First-principles data

C$_{8}$H$_{12}$O$_{4}$ [No. 2]
functional: HSE06+D3
calculated lowest direct band-gap energy E$_{dir}$: 5.088 eV

Mg$_{2}$SnSiN$_{4}$ [No. 121]
functional: EV93
calculated lowest direct band-gap energy E$_{dir}$: 2.238 eV

Y3Sc3Al2N8 [R3m], +0.75% uniaxial strain along [1-100]
functional: HSE06
calculated lowest direct band-gap energy E$_{dir}$: 1.846 eV
energy relative to the unstrained structure: 0.569 meV/atom
σ$_{uniaxial}$ (tensile > 0): 2.056 GPa

Ag$_{2}$Ga$_{2}$Se$_{3}$S [No. 42]
functional: HSE06
calculated lowest direct band-gap energy E$_{dir}$: 1.395 eV

PbMgF$_{4}$ [No. 63]
functional: B1WC
calculated lowest direct band-gap energy E$_{dir}$: 6.482 eV

C$_{18}$H$_{16}$N$_{2}$O$_{4}$ [No. 2], at 3 gigapascals
functional: HISS
calculated lowest direct band-gap energy E$_{dir}$: 3.676 eV
hole effective mass (harmonic mean over directions): 2.462 m0

MgCd$_{4}$Zn$_{3}$S$_{8}$ [No. 156], -1.6% strain applied along the [0001] axis
functional: HSE06
calculated lowest direct band-gap energy E$_{dir}$: 2.458 eV

SrPS$_{4}$ [No. 2]
functional: HSE06
calculated lowest direct band-gap energy E$_{dir}$: 3.395 eV
hole effective mass (harmonic mean over directions): 0.750 m0

RbAsH$_{4}$ [No. 5]
functional: HSE06
calculated lowest direct band-gap energy E$_{dir}$: 3.430 eV

hexagonal Al$_{4}$SiC$_{4}$, at 3 gigapascals
functional: LDA
calculated lowest direct band-gap energy E$_{dir}$: 1.934 eV
observed: Al4SiC4 (hexagonal wurtzite-type Al4SiC4, P63mc) at ambient pressure: smallest direct gap 3.2 eV (phase modulated spectroscopic ellipsometry)

Hg$_{3}$SSe$_{2}$ [No. 156], -1% strain applied along the [0001] axis
functional: CAM-B3LYP
calculated lowest direct band-gap energy E$_{dir}$: 2.261 eV

GaAlS$_{3}$ [No. 36]
functional: HSE12
calculated lowest direct band-gap energy E$_{dir}$: 4.006 eV
median photon energy hν for optical transitions: 7.925 eV

AgAlHfSe$_{4}$ [No. 82]
functional: HSE06
calculated lowest direct band-gap energy E$_{dir}$: 3.040 eV
hole effective mass (harmonic mean over directions): 1.192 m0

MgCd3SeSTe2 [Cm]
functional: evGW@r2SCAN
calculated lowest direct band-gap energy E$_{dir}$: 2.107 eV

ZrTi$_{3}$Pt$_{4}$In$_{2}$Sb$_{2}$ [No. 5], constrained to the ZrTi$_{3}$Ni$_{4}$In$_{2}$Sb$_{2}$ lattice
functional: r2SCAN0
calculated lowest direct band-gap energy E$_{dir}$: 2.297 eV

krypton [No. 225], at 2 gigapascals
functional: DD-RSH-CAM
calculated lowest direct band-gap energy E$_{dir}$: 11.90 eV
observed: Kr (solid, Fm-3m) at ambient pressure: band gap 11.7 eV (20 K, optical absorption)